Rb4Au7Sn2 (R-3m): calculated and measured properties

Lattice constant c
- calculated, DFT (r2SCAN): 29.19 Å
- calculated, DFT (PBE): 29.54 Å
- calculated, DFT (PBEsol): 28.94 Å
- lab: 29.09 Å (diffraction)

Volume
- calculated, DFT (PBEsol): 29.76 Å³/atom
- calculated, PET-OMat-S (machine-learned potential): 31.83 Å³/atom
- calculated, WC: 30.13 Å³/atom
- calculated, DFT (r2SCAN): 30.43 Å³/atom
- calculated, DFT (PBE): 31.73 Å³/atom
- calculated, PET-OMAD-S (machine-learned potential): 29.65 Å³/atom
- lab: 29.88 Å³/atom (diffraction)

Lattice constant a
- calculated, DFT (r2SCAN): 6.858 Å
- calculated, DFT (PBE): 6.956 Å
- calculated, DFT (PBEsol): 6.806 Å
- lab: 6.801 Å (single crystal, single-crystal X-ray diffraction)